BaBeSiO₄ (No. 8) | r2SCAN meta-GGA | E_form: -3.18 eV per atom
Tl16Hg7TaTe16 (P1) | r2SCAN+rVV10 | E_form: -0.24 eV per atom
Y₆TaO₁₂ (No. 148) | r2SCAN meta-GGA | E_form: -3.65 eV per atom
Eu₂Br₅ (No. 11) | r2SCAN+rVV10 | E_form: -2.13 eV per atom
Ta₂NbN (No. 129) | r2SCAN meta-GGA | E_form: -0.64 eV per atom
cubic germanium telluride | vdW-DF3-opt2 | E_form: -0.09 eV per atom [lab value: GeTe (R3m): formation enthalpy = -49.6 kJ/mol (at 298 K)]
Zr₄NbC₅ (No. 139) | r2SCAN meta-GGA | E_form: -0.93 eV per atom
TaNb₂Ru₃ (No. 51) | r2SCAN meta-GGA | E_form: -0.35 eV per atom